* Ba5YO6 (C2/m): r2SCAN+rVV10 formation energy per atom -2.93 eV per atom
* monoclinic V4AlMg4LiO10 (C2/m, No. 12): r2SCAN+U formation energy per atom -2.66 eV per atom
* cubic GaCoRh2 (Fm-3m, No. 225): r2SCAN meta-GGA formation energy per atom -0.37 eV per atom
* monoclinic GaPdBa2 (P21/m, No. 11): r2SCAN meta-GGA formation energy per atom -0.53 eV per atom
* monoclinic Ti5CrN6 (C2/m, No. 12): r2SCAN meta-GGA formation energy per atom -1.74 eV per atom
* monoclinic NaAs4S6Br (C2/m, No. 12): HSE06+D3 formation energy per atom -0.34 eV per atom
* hexagonal ZnYbLi4 (P-6m2, No. 187): r2SCAN meta-GGA formation energy per atom -0.04 eV per atom
* hexagonal Zr2Y6LaNaN10 (P-6m2, No. 187): r2SCAN meta-GGA formation energy per atom -1.77 eV per atom
* tetragonal Ra2P (I4/mmm, No. 139): r2SCAN+D4 formation energy per atom -0.76 eV per atom
* tetragonal Au2Sc (I4/mmm, No. 139): r2SCAN meta-GGA formation energy per atom -0.87 eV per atom; vs observed: formation enthalpy = -250.2 kJ/mol (high-temperature direct synthesis calorimetry)
* orthorhombic HfCuCsSe3 (Cmcm, No. 63): r2SCAN+rVV10 formation energy per atom -1.32 eV per atom
* tetragonal indium nitride (P42/mnm, No. 136): r2SCAN meta-GGA formation energy per atom -0.05 eV per atom; vs observed: InN (P63mc): formation enthalpy = -0.0911 eV/atom (298 K)
* triclinic SnGa16Cd15O16N16 (P1, No. 1): HSE06 hybrid DFT formation energy per atom -0.78 eV per atom
* monoclinic SnHgCu2Te2S2 (C2, No. 5): r2SCAN+rVV10 formation energy per atom -0.26 eV per atom
* tetragonal CuPd10Sc12Ba2Sb12S2 (P-4m2, No. 115): r2SCAN meta-GGA formation energy per atom -1.20 eV per atom
* CrVO4-type indium vanadate: r2SCAN meta-GGA formation energy per atom -2.28 eV per atom